DFT results

## ZrTi3Se8 [P-4m2, no. 115]
r2SCAN meta-GGA results
enthalpy of formation: -1.17 eV atom⁻¹

## GeSiO4 [I4_1md, no. 109]
PBE+D3(BJ) results
calculated direct gap Eg,dir: 3.094 eV

## LiPdGaF6 [P-31c, no. 163]
DFT (PBEsol) results
electronic density of states near the Fermi level (within about 0.4 eV): 0.556 states/eV per atom

## RbCsCuBr4 [I-4m2, no. 119]
DFT (PBEsol) results
ρ: 3.801 g/cc
avg. NN distance rNN: 2.715 Å
lattice parameter a: 8.349 Å
cell length c: 7.540 Å
⟨dNN⟩ (Cs site, 4-fold coordination): 3.515 Å

## Cs2PdC2 [P-3m1, no. 164]
PET-OMat-S (machine-learned potential) results
remark: without LO-TO splitting
highest Γ-point phonon frequency: 1829 cm-1
observed: highest zone-centre phonon 1841 cm⁻¹ (powder, Raman)

## SnSi3Ge4 [Cm, no. 8], Cm order with 33% unlike pairs
GFN1-xTB (tight binding) results
volume per atom: 24.2 Å^3/atom

## Mn4Ni3Pd [Im-3m, no. 229]
MACE-MPA-0 (machine-learned potential) results
volume per atom: 13.3 Å^3/atom

## In2GaAlS6 [Cm, no. 8]
DFT (PBEsol) results
remark: doubtful
hole effective mass mh* harmonically averaged over directions: 0.685 m_e

## InGaAlP3 [Imm2, no. 44]
GFN1-xTB (tight binding) results
frequency of the lowest Γ-point optical mode (negative values denote imaginary frequencies): 66.52 cm-1

## Mo2Se3Te [P-3m1, no. 164]
PBE+D3(BJ) results
volume per atom: 20.8 Å^3/atom

## InGaNAs [P3m1, no. 156]
DFT (PBE) results
frequency of the lowest Γ-point optical mode (negative values denote imaginary frequencies): 67.29 cm-1

## CaCo2O4 [Pmmn, no. 59]
DFT (PBE) results
remark: doubtful
electron band mass: 1.17 m_e

## Cu2Mn2AsBi [P4mm, no. 99]
r2SCAN meta-GGA results
magnetic moment per atom: 1.45 Bohr magnetons per atom

## GeBi2Te4 [R-3m, no. 166], at 1.5 GPa
HSE06 hybrid DFT results
calculated band gap: 0.76 eV
observed: GeBi2Te4 (trigonal, R-3m) at ambient pressure: band gap 0.19 eV

## CaZn2P2 [P-3m1, no. 164]
DFT (PBEsol) results
calculated direct gap Eg,dir: 1.022 eV

## InGaN2 [P3m1, no. 156], +1.5% biaxial strain in the (0001) plane
r2SCAN meta-GGA results
remark: without LO-TO splitting
highest Γ-point phonon frequency: 647 cm-1